formula; space group; system; experimental value; theory; result
CoNiSc6; Pmmm, No. 47; -1.2% uniaxial strain along [010]; -; DFT-PBEsol; "cell parameter a 3.153 Å; length of lattice vector b 6.242 Å; length of lattice vector c 7.881 Å; density 4.147 g/cm^3; mean distance to the closest neighbouring atom 2.780 Å; shortest bond length from Sc to its first coordination sphere 2.662 Å"
C2H6IAs; Pbca; -; -; r2SCAN+D3(BJ)-ATM; formation energy from the elements -0.21 eV per atom
MoW6; C2/m, No. 12; -; -; MACE-MPA-0 (machine-learned potential); wavenumber of the lowest-lying optical phonon at the Brillouin zone centre (negative if imaginary) 97.05 1/cm
CoMoNi2Si4W; C2, No. 5; at 12 GPa; -; DFT-HSE06; average volume per atom 13.0 A^3/atom
Ge2TiV; Pmm2, No. 25; -; -; DFT-r2SCAN; formation energy from the elements -0.29 eV per atom
Cd3HgS7Zn3; R3m, No. 160; -; -; DFT-PBEsol; average volume per atom 22.4 A^3/atom
B12Zr; Fm-3m, No. 225; +2.4% biaxial strain in the (111) plane; unstrained B12Zr (Fm-3m): volume = 7.81 Å³/atom (140 K, diffraction); OFR2; average volume per atom 8.2 A^3/atom
CuPt-ordered In2AsSb; R3m; at 2 GPa; -; DFT-r2SCAN; "cell parameter a 4.425 Å; length of lattice vector c 21.71 Å; density 5.769 g/cm^3; mean distance to the closest neighbouring atom 2.665 Å; shortest bond length from In to its first coordination sphere 2.617 Å; longest In–neighbour distance in the first coordination sphere 2.801 Å"
HfPt2Se8Sn; P2/m, No. 10; +0.75% biaxial strain in the (001) plane; -; r2SCAN+rVV10; average volume per atom 24.0 A^3/atom
MgO5V2; Cmcm, No. 63; -; -; TASK; magnetic moment per atom 0.25 Bohr magnetons per atom
Co2IrNb; Fm-3m, No. 225; -; -; DFT-r2SCAN; formation energy from the elements -0.14 eV per atom
Cu5Mn3; P2/m, No. 10; on the lattice of Mn3Pd5; -; DFT-r2SCAN; calculated band-gap energy 0.00 eV